Computed values

Crystal	Space group	Case	observed	Theory	Remark	Calculated bandgap energy [eV]
wurtzite magnesium oxide	-	-	MgO (rock salt, Fm-3m): band gap 7.83 eV	DFT (LDA)	-	3.35
wurtzite gallium phosphide	-	-	GaP (P63mc): band gap 2.19 eV (nanostructure, film, 10 K, photoluminescence excitation)	DFT-r2SCAN	-	1.78
BaSrF4(11-20) slab	R-3m, #166	6.4 Å thick	-	DFT (LDA)	doubtful	6.13
NbMoW	P-3m1, #164	-	-	DFT-PBEsol	-	0.00
Ga2PAs	Pmc21	(110) surface, 6.9 Å film	bulk Ga2PAs (alloy, F-43m): band gap 2.0 eV (300 K)	PW91	-	1.36
MgC2	I4/mmm	(001) surface, 11.3 Å film	-	DFT-PBEsol	-	2.47
Zn2SiGeP4	I-4, #82	-	-	TASK	-	1.69
β-lead(II) oxide	-	-	band gap 2.7 eV (orthorhombic, indirect)	HSE06@PBE	-	2.99
Rh2O3(II)-type indium(III) oxide	-	-	In2O3 (Ia-3): optical gap 3.7 eV	HSE06@PBE	-	2.42
WSeTe	P-3m1	sheet, 3 layers	-	HSE06@PBE	-	1.09
FeNiB2	P21/m	(010) surface, 9.1 Å film	-	DFT-r2SCAN	doubtful	0.00
Mn12Si3Ge	Pm-3m	-	-	DFT-PBEsol	doubtful	0.00